Crystal & Symmetry & System & Functional & Volume [Å³/atom] & lab value \\
\hline
BaHf6N8 & Pmm2 & - & r²SCAN+rVV10 & 14.0 & - \\
orthorhombic Na$_{2}$ZnSe$_{2}$ & Ibam & - & HSE06 hybrid DFT & 24.0 & - \\
monoclinic Sc$_{2}$Hf$_{3}$N$_{6}$ & C2/m & - & r2SCAN meta-GGA & 12.5 & - \\
triclinic CsFeSi$_{2}$O$_{6}$ & P1 & - & r²SCAN+U & 16.6 & - \\
tetragonal Ga$_{3}$CrO$_{6}$ & P$\bar{4}$m2 & - & r²SCAN+U & 10.5 & - \\
orthorhombic TiSi$_{2}$O$_{6}$ & Fdd2 & - & HSE06 hybrid DFT & 17.9 & - \\
monoclinic ditantalum pentoxide (Ta$_{2}$O$_{5}$) & C2/m & - & DFT (PBEsol) & 18.1 & Ta2O5 (Pmmm): volume = 12.73 Å³/atom (diffraction) \\
cubic Sr$_{3}$Y$_{2}$Mo$_{3}$O$_{6}$N$_{6}$ & I4$_{1}$32 & spin polarization neglected & r2SCAN meta-GGA & 15.3 & - \\
monoclinic ordered Li$_{2}$Rh$_{2}$Pd$_{2}$Pt$_{2}$Ge$_{1.5}$Si$_{1.5}$ & C2/m & - & r²SCAN+rVV10 & 13.5 & - \\
monoclinic Sr$_{2}$SnS$_{3}$ & P2$_{1}$/m & - & HSE06+D3 & 25.4 & - \\
Nb3Hg & P4/nmm & - & r2SCAN meta-GGA & 18.9 & - \\
Fe3Te4 & R-3 & - & r2SCAN meta-GGA & 23.4 & - \\
AcNiO3 & Pm-3m & - & r2SCAN meta-GGA & 11.8 & - \\
hexagonal CaPd$_{5}$ & P6/mmm & - & r2SCAN meta-GGA & 17.9 & volume = 16.15 Å³/atom (diffraction) \\
monoclinic CaYAlTiO$_{6}$ & P2$_{1}$ & - & r2SCAN meta-GGA & 10.7 & - \\
cubic Li$_{2}$CuAs & F$\bar{4}$3m & - & r²SCAN+rVV10 & 12.9 & - \\
V9CoAl2 & P-3c1 & - & r2SCAN meta-GGA & 13.2 & - \\
rhombohedral Mg$_{6}$Ti$_{9}$N$_{16}$ & R$\bar{3}$m & - & r2SCAN meta-GGA & 10.0 & - \\
monoclinic ordered HgW$_{0.5}$Mo$_{0.5}$O$_{4}$ & Pc & - & r2SCAN meta-GGA & 14.1 & - \\
trigonal Ga$_{2}$Ti$_{3}$O$_{8}$ & P$\bar{3}$m1 & - & r2SCAN meta-GGA & 13.2 & - \\
rhombohedral Y$_{6}$RuO$_{12}$ & R$\bar{3}$ & - & r2SCAN meta-GGA & 13.4 & - \\
rhombohedral La$_{3}$SnO$_{6}$ & R$\bar{3}$ & - & r2SCAN meta-GGA & 17.5 & - \\
GeSe2 & P42/nmc & - & r2SCAN meta-GGA & 32.5 & - \\
rhombohedral CaSb$_{2}$Te$_{4}$ & R$\bar{3}$m & - & r²SCAN+rVV10 & 32.9 & - \\
YIr(CN)4 & I4/m & - & r²SCAN+rVV10 & 16.1 & - \\
Mn2Co4AlSb & I41/amd & - & r2SCAN meta-GGA & 12.3 & - \\
hexagonal Ta$_{16}$CuGe$_{4}$C$_{8}$Se$_{8}$ & P6$_{3}$/mmc & - & r2SCAN meta-GGA & 15.8 & - \\
trigonal Sb$_{4}$As$_{2}$Te$_{2}$Se & P$\bar{3}$m1 & - & r²SCAN+rVV10 & 28.8 & - \\
orthorhombic Y$_{2}$GaGe & Cmcm & - & r2SCAN meta-GGA & 25.2 & - \\
ZnBe3Se4 & P3m1 & - & HSE06 hybrid DFT & 18.5 & - \\
rhombohedral DyInS$_{2}$ & R$\bar{3}$m & - & r²SCAN+rVV10 & 25.1 & - \\
MnCu3As2 & Pmma & - & r2SCAN meta-GGA & 15.4 & - \\